## zinc-blende CdS [F-43m]
PBE+D4 results
volume: 25 Å³/atom
measured: volume = 24.81 Å³/atom (diffraction)

## Li [Im-3m], +0.8% biaxial strain in the (001) plane
LDA results
volume: 19 Å³/atom
measured: unstrained Li (Im-3m): volume = 21.63 Å³/atom (293 K, diffraction)

## CdCl2 (cadmium chloride) [R-3m, #166]
PBE+D3 results
volume: 25 Å³/atom
measured: volume = 24.94 Å³/atom (diffraction)

## half-Heusler MgCuBi [F-43m]
PET-OMAD-S (machine-learned potential) results
volume: 21 Å³/atom

## AlPb [P4/mmm]
PBE results
volume: 25 Å³/atom

## InSb (indium antimonide)
PBE results
volume: 36 Å³/atom
measured: volume = 33.85 Å³/atom (diffraction)

## AuCu3-type YPt3
PBEsol results
volume: 17 Å³/atom
measured: volume = 16.84 Å³/atom (diffraction)

## Mg2Si (magnesium silicide) [Fm-3m, #225], -0.75% biaxial strain in the (001) plane
SevenNet-l3i5 (machine-learned potential) results
volume: 21 Å³/atom
measured: unstrained Mg2Si (Fm-3m): volume = 21.22 Å³/atom (diffraction)